Within PBE, Y3Sc2Al2N7 (space group R3m) (-1.5% biaxial strain in the (0001) plane) is found to have a mean atomic volume of 11.7 Å^3/atom.
Within PBEsol, HfSi₄Ti (space group Amm2, #38) (+2.4% uniaxial deformation along [100]) is found to have a mean atomic volume of 15.1 Å^3/atom.
Within SevenNet-0 (machine-learned potential), Ba2LaTaO6 (space group R-3) is found to have a mean atomic volume of 16.6 Å^3/atom.
BaSrZr2O6 (space group Pmm2) was studied in PBEsol (remark: doubtful: the cell's symmetry or starting geometry may have kept it from a lower structure), where its mean atomic volume equals 14.3 Å^3/atom.
Na2LaNdO4 (space group I-4m2) (+3% uniaxial strain along [110]) was studied in PBEsol, where its mean atomic volume equals 15.6 Å^3/atom.
Co₃Cu (space group P-3m1, #164) ((11-20) plane strained biaxially by +0.75%) was studied in PET-OMat-S (machine-learned potential), where its mean atomic volume equals 11.2 Å^3/atom.
Within PET-OMat-S+D3(BJ) (machine-learned potential), C₅GeSi₄ (space group I-4m2, #119) (-1.2% uniaxial deformation along [110]) is found to have a mean atomic volume of 10.5 Å^3/atom.
When unstrained AlN (P63mc) is measured, the volume is 10.43 Å³/atom (diffraction). Within PBE+D4, wurtzite AlN ((0001) plane strained biaxially by +0.75%) is found to have a mean atomic volume of 10.5 Å^3/atom.